Simulation summary

| crystal | symmetry | case | functional | result | experiment |
|---|---|---|---|---|---|
| 4H-SiC | P63mc | at 6 GPa | PBEsol | length of lattice vector a 3.051 Å; unit-cell edge length c 9.988 Å; density 3.307 g/cm^3; average nearest-neighbor distance 1.868 Å; minimum first-shell distance around Si 1.867 Å; longest Si bond length in the first coordination shell 1.878 Å | SiC (4-layer polytype, P63mc) at ambient pressure: density 3.2 g/cm³ (ceramic, sintered, mixed 4H/6H, powder with 1.69 wt% O); SiC (4H, P63mc) at ambient pressure: a = 3.073, c = 10.053 Å (300 K, X-ray diffraction) |
| KLiTe | No. 129 | - | PBEsol | length of lattice vector a 4.778 Å; unit-cell edge length c 7.653 Å; density 3.301 g/cm^3; average nearest-neighbor distance 3.058 Å; minimum first-shell distance around Li 2.834 Å; longest Li bond length in the first coordination shell 2.834 Å | a = 4.839, c = 7.717 Å (diffraction) |
| TlTi5S8 | No. 12 | biaxial ε∥ = +2.4%, (001) plane | r2SCAN | length of lattice vector a 18.25 Å; lattice parameter b 3.514 Å; unit-cell edge length c 8.713 Å; density 4.312 g/cm^3; average nearest-neighbor distance 2.497 Å; minimum first-shell distance around S 2.395 Å | - |
| Ga5B2N7 | R3m | - | r2SCAN | length of lattice vector a 3.034 Å; unit-cell edge length c 52.08 Å; density 5.619 g/cm^3; average nearest-neighbor distance 1.777 Å | - |
| ScAlSi2O7 | No. 5 | - | PBE | length of lattice vector a 6.345 Å; lattice parameter b 8.227 Å; unit-cell edge length c 4.634 Å; density 3.373 g/cm^3; average nearest-neighbor distance 1.706 Å; angle between the a and c axes of the conventional cell 102.2 degrees | - |
| Y2MnVO6 | No. 14 | - | PBE+U | length of lattice vector a 5.353 Å; lattice parameter b 5.799 Å; unit-cell edge length c 9.198 Å; angle between the a and c axes of the conventional cell 125.1 degrees | - |
| Sr2TiRuO6 | No. 127 | - | PBE | length of lattice vector a 5.550 Å; unit-cell edge length c 7.978 Å; density 5.678 g/cm^3; average nearest-neighbor distance 2.102 Å; minimum first-shell distance around Ru 1.995 Å; longest Ru bond length in the first coordination shell 2.021 Å | - |
| Sm2Co12P7 | No. 174 | - | PBE | length of lattice vector a 9.048 Å; unit-cell edge length c 3.611 Å | - |
| B11 ZrAg | P4/nmm | - | r2SCAN | length of lattice vector a 3.481 Å; unit-cell edge length c 6.603 Å; density 8.264 g/cm^3; average nearest-neighbor distance 2.908 Å; minimum first-shell distance around Zr 2.939 Å; longest Zr bond length in the first coordination shell 3.507 Å | a = 3.47 Å (TiCu type (B11)) |
| MnZnTe2 | Cm | - | PBE | length of lattice vector a 7.521 Å; lattice parameter b 4.404 Å; unit-cell edge length c 7.667 Å; density 5.196 g/cm^3; average nearest-neighbor distance 2.676 Å; angle between the a and c axes of the conventional cell 109.1 degrees | - |
| Co2Al5 | No. 12 | biaxial ε∥ = +0.8%, (100) plane | LDA | length of lattice vector a 11.58 Å; lattice parameter b 2.691 Å; unit-cell edge length c 6.275 Å; density 4.504 g/cm^3; average nearest-neighbor distance 2.462 Å; minimum first-shell distance around Co 2.454 Å | unstrained Co2Al5 (P63/mmc): density 4.329 g/cm³ (X-ray) |
| silver(I) bromide | No. 216 | - | PBE | length of lattice vector a 6.309 Å; density 4.966 g/cm^3; average nearest-neighbor distance 2.732 Å; minimum first-shell distance around Br 2.732 Å; longest Br bond length in the first coordination shell 2.732 Å | AgBr (rock-salt, Fm-3m): density 6.473 g/cm³ |
| Ga2AlN3 | No. 156 | biaxial ε∥ = +1%, (0001) plane | PBEsol | length of lattice vector a 3.183 Å; unit-cell edge length c 7.687 Å; density 5.131 g/cm^3; average nearest-neighbor distance 1.926 Å; minimum first-shell distance around N 1.891 Å; longest N bond length in the first coordination shell 1.961 Å | - |
| Ag2CuClBr2 | No. 156 | - | PBE | length of lattice vector a 3.935 Å; unit-cell edge length c 9.895 Å; density 5.939 g/cm^3; average nearest-neighbor distance 2.766 Å | - |
| CeB3C3 | No. 160 | biaxial ε∥ = +3%, (0001) plane | PBEsol | length of lattice vector a 6.204 Å; unit-cell edge length c 6.087 Å; density 5.121 g/cm^3; average nearest-neighbor distance 1.681 Å; minimum first-shell distance around B 1.525 Å; longest B bond length in the first coordination shell 1.597 Å | - |
| 4H-ZnS | P63mc | +0.8% biaxial strain in the (0001) plane | PBEsol | length of lattice vector a 3.817 Å; unit-cell edge length c 12.33 Å; density 4.160 g/cm^3; average nearest-neighbor distance 2.325 Å; minimum first-shell distance around S 2.322 Å; longest S bond length in the first coordination shell 2.331 Å | unstrained ZnS (4H, P63mc): a = 3.82, c = 12.48 Å; unstrained ZnS (α, wurtzite, P63mc): density 4.08 g/cm³ |
| Ga3Sb2As | No. 156 | biaxial ε∥ = -1.5%, (0001) plane | PBEsol | length of lattice vector a 4.165 Å; unit-cell edge length c 10.43 Å; density 5.590 g/cm^3; average nearest-neighbor distance 2.537 Å; minimum first-shell distance around As 2.464 Å; longest As bond length in the first coordination shell 2.522 Å | - |
| ferroelectric LiTaO3 | R3c | +1.2% biaxial strain in the (11-20) plane | PBEsol | length of lattice vector a 5.165 Å; unit-cell edge length c 13.90 Å; density 7.386 g/cm^3; average nearest-neighbor distance 1.936 Å; minimum first-shell distance around O 1.906 Å; longest O bond length in the first coordination shell 2.294 Å | unstrained LiTaO3 (rhombohedral perovskite, R3c): a = 5.153, c = 13.78 Å; unstrained LiTaO3 (trigonal, R3c): density 7.45 g/cm³ (single crystal, 298 K) |
| SnGe3O8 | No. 12 | - | PBE | length of lattice vector a 9.101 Å; lattice parameter b 6.003 Å; unit-cell edge length c 4.584 Å; density 6.162 g/cm^3; average nearest-neighbor distance 1.924 Å; angle between the a and c axes of the conventional cell 90.83 degrees | - |
| CoPt3Cu2 | P3m1 | - | PBEsol | length of lattice vector a 2.681 Å; unit-cell edge length c 12.84 Å; density 16.02 g/cm^3; average nearest-neighbor distance 2.576 Å; minimum first-shell distance around Co 2.496 Å; longest Co bond length in the first coordination shell 2.681 Å | - |
| Ag2CuSn | Pmn21 | at 12 GPa | PBEsol | length of lattice vector a 4.493 Å; lattice parameter b 4.845 Å; unit-cell edge length c 5.650 Å; density 10.75 g/cm^3; average nearest-neighbor distance 2.735 Å; minimum first-shell distance around Cu 2.751 Å | - |
| CaMgF4 | P4/mmm | - | PBE | length of lattice vector a 3.704 Å; unit-cell edge length c 5.317 Å; density 3.196 g/cm^3; average nearest-neighbor distance 2.245 Å; minimum first-shell distance around Mg 2.227 Å; longest Mg bond length in the first coordination shell 2.227 Å | - |
| LaAlRu | No. 74 | biaxial ε∥ = +0.75%, (001) plane | PBE | length of lattice vector a 5.921 Å; lattice parameter b 5.954 Å; unit-cell edge length c 6.925 Å; density 7.263 g/cm^3; average nearest-neighbor distance 2.745 Å; minimum first-shell distance around La 2.791 Å | - |
| Si3C2Ge | No. 156 | - | PBEsol | length of lattice vector a 3.181 Å; unit-cell edge length c 8.783 Å; density 3.902 g/cm^3; average nearest-neighbor distance 1.974 Å; minimum first-shell distance around Ge 2.330 Å; longest Ge bond length in the first coordination shell 2.414 Å | - |
| GeSnS3Se | No. 156 | biaxial ε∥ = -1.5%, (0001) plane | r2SCAN+D3(BJ) | length of lattice vector a 3.526 Å; unit-cell edge length c 12.05 Å; density 4.689 g/cm^3; average nearest-neighbor distance 2.505 Å; minimum first-shell distance around Ge 2.440 Å; longest Ge bond length in the first coordination shell 2.443 Å | - |
| Li2TaNbO6 | No. 148 | biaxial ε∥ = +2.4%, (0001) plane | PBE | length of lattice vector a 5.335 Å; unit-cell edge length c 13.63 Å; density 5.690 g/cm^3; average nearest-neighbor distance 2.020 Å; minimum first-shell distance around O 2.004 Å; longest O bond length in the first coordination shell 2.086 Å | - |
| InGaPAs | Cm | - | PBE | length of lattice vector a 15.34 Å; lattice parameter b 4.107 Å; unit-cell edge length c 7.172 Å; density 4.818 g/cm^3; average nearest-neighbor distance 2.489 Å; angle between the a and c axes of the conventional cell 117.6 degrees | - |
| Zr10Al6O | P-31m | -1.2% biaxial strain in the (11-20) plane | PBE | length of lattice vector a 8.252 Å; unit-cell edge length c 5.448 Å; density 5.575 g/cm^3; average nearest-neighbor distance 2.617 Å; minimum first-shell distance around Al 2.844 Å; longest Al bond length in the first coordination shell 3.589 Å | - |
| SnWO5 | No. 6 | under uniaxial strain of -3.6% in the [001] direction | PBE | length of lattice vector a 3.852 Å; lattice parameter b 3.798 Å; unit-cell edge length c 6.590 Å; density 6.623 g/cm^3; average nearest-neighbor distance 1.906 Å; minimum first-shell distance around W 1.812 Å | - |
| SnCSi2Te8 | No. 156 | - | PBE+D3(BJ) | length of lattice vector a 7.150 Å; unit-cell edge length c 14.57 Å; density 3.109 g/cm^3; average nearest-neighbor distance 2.435 Å | - |
| Fe5Co2Pt2Ni | P4/mmm | -2% uniaxial strain along [110] | PBEsol | length of lattice vector a 2.644 Å; unit-cell edge length c 16.98 Å; density 11.84 g/cm^3; average nearest-neighbor distance 2.466 Å; minimum first-shell distance around Ni 2.468 Å; longest Ni bond length in the first coordination shell 2.644 Å | - |
| wolframite-type scandium orthotantalate | - | - | PBE | length of lattice vector a 4.833 Å; lattice parameter b 5.749 Å; unit-cell edge length c 5.151 Å; density 6.730 g/cm^3; average nearest-neighbor distance 1.969 Å; angle between the a and c axes of the conventional cell 91.37 degrees | - |